Simulation summary

orthorhombic inverse perovskite Ca3SiO (space group Pnma) (uniaxial strain ∥ [100]: -1.5%) was studied in r2SCAN meta-GGA, where its volume per atom equals 21 Å^3/atom. In the lab, unstrained Ca3SiO (Pnma) shows a volume of 20.98 Å³/atom (diffraction). Mg2Pb5Se2Te5 (space group R3m) (biaxially strained by +1.5% in the (0001) plane) was studied in HSE06 hybrid DFT, where its volume per atom equals 31 Å^3/atom. orthorhombic-I hafnium oxide (space group Pbca) (uniaxial strain ∥ [100]: -1%) was studied in r2SCAN meta-GGA, where its volume per atom equals 11 Å^3/atom. Measurements on unstrained HfO2 (Pbca) find a volume of 11.04 Å³/atom (diffraction). Ta2CSeTe (space group P3m1) was studied in r2SCAN+rVV10, where its volume per atom equals 19 Å^3/atom. Within PET-OMat-S (machine-learned potential), Sn2Cu2Rb3Cs (space group Pm) (biaxially strained by -0.5% in the (010) plane) is found to have a volume per atom of 41 Å^3/atom. Within r2SCAN+D3(BJ), BiSbS3 (space group C2/m) is found to have a volume per atom of 25 Å^3/atom. ditungsten carbide (space group P-31m) was studied in GGA-PBEsol, where its volume per atom equals 12 Å^3/atom. HgAuCsSe2 (space group Cmme) was studied in GGA-PBEsol, where its volume per atom equals 31 Å^3/atom. C2HgN2 (space group I-42d) (at p = 6 GPa) was studied in HSE06+D3, where its volume per atom equals 16 Å^3/atom. Measurements on C2HgN2 (I-42d) at ambient pressure find a volume of 20.90 Å³/atom (diffraction). Within GGA-PBEsol, Ni2UP2 (space group I4/mmm) is found to have a volume per atom of 14 Å^3/atom. Within CHGNet 0.3.0 (machine-learned potential), Heusler SnCuNi2 (biaxially strained by -1% in the (111) plane) is found to have a volume per atom of 13 Å^3/atom. When unstrained SnCuNi2 (Fm-3m) is measured, the volume is 13.05 Å³/atom (diffraction). Zr2As2Te (space group Immm) was studied in r2SCAN meta-GGA, where its volume per atom equals 26 Å^3/atom. Within r2SCAN+rVV10, C3H3IN2O3 (space group P21/m) is found to have a volume per atom of 13 Å^3/atom. MoW3Se4Te4 (space group Cm) was studied in rev-vdW-DF2, where its volume per atom equals 23 Å^3/atom. Within r2SCAN meta-GGA, Co3MoSi4 (space group R3) (biaxially strained by +0.5% in the (0001) plane) is found to have a volume per atom of 12 Å^3/atom. Within MACE-MPA-0 (machine-learned potential), Zr8Ti (space group P6/mmm) is found to have a volume per atom of 22 Å^3/atom. Within PET-OMat-S (machine-learned potential), SnCdNaKS4 (space group I-4) (I-4 ordering, 100% unlike pairs) is found to have a volume per atom of 28 Å^3/atom. Within HISS+SOC, fluorite-type Sn2Pt (biaxially strained by -1.5% in the (111) plane) is found to have a volume per atom of 22 Å^3/atom. Experiment gives unstrained Sn2Pt (Fm-3m) a volume of 22.25 Å³/atom (diffraction). Within PET-OMat-S (machine-learned potential), Ca2MnS3 (space group C2/m) (at 6 GPa) is found to have a volume per atom of 20 Å^3/atom. Within MACE-MPA-0 (machine-learned potential), CdPbSTe (space group R3m) is found to have a volume per atom of 28 Å^3/atom. Within GGA-PBEsol, Ga4CuPd3La2 (space group P-4m2) (uniaxial strain ∥ [100]: -2.4%) is found to have a volume per atom of 19 Å^3/atom. Within r2SCAN meta-GGA, NiAg2CuO4 (space group P2/m) (+0.5% biaxial strain in the (001) plane) is found to have a volume per atom of 12 Å^3/atom. ordered In0.5Al0.5P (space group P3m1) was studied in SCAN, where its volume per atom equals 23 Å^3/atom. Within r2SCAN meta-GGA, HfNa2Cl4Br2 (space group C2/m) is found to have a volume per atom of 29 Å^3/atom. Within HSE06 hybrid DFT, CoLaGe6 (space group P4/mmm) is found to have a volume per atom of 19 Å^3/atom. Ga5Ni2RhRu2 (space group R-3m) (uniaxial strain ∥ [0001]: -1%) was studied in GGA-PBEsol, where its volume per atom equals 13 Å^3/atom. Within GGA-PBEsol, TaB12 (space group Fm-3m) is found to have a volume per atom of 7 Å^3/atom. ZrHf3Sb2As2 (space group P-6m2) was studied in PET-MAD-S 1.6 (machine-learned potential), where its volume per atom equals 22 Å^3/atom. Al5AuNi2 (space group P2) was studied in EAM (force field), where its volume per atom equals 15 Å^3/atom. Within GGA-PBEsol, YAgSn (space group P63mc) (+2.4% biaxial strain in the (0001) plane) is found to have a volume per atom of 24 Å^3/atom. GeH3BCl5AsSi (space group P21/m) (at p = 1 GPa) was studied in rVV10, where its volume per atom equals 22 Å^3/atom. Cu2W3Ta (space group Cmmm) (uniaxial strain ∥ [010]: -1.5%) was studied in HISS, where its volume per atom equals 15 Å^3/atom.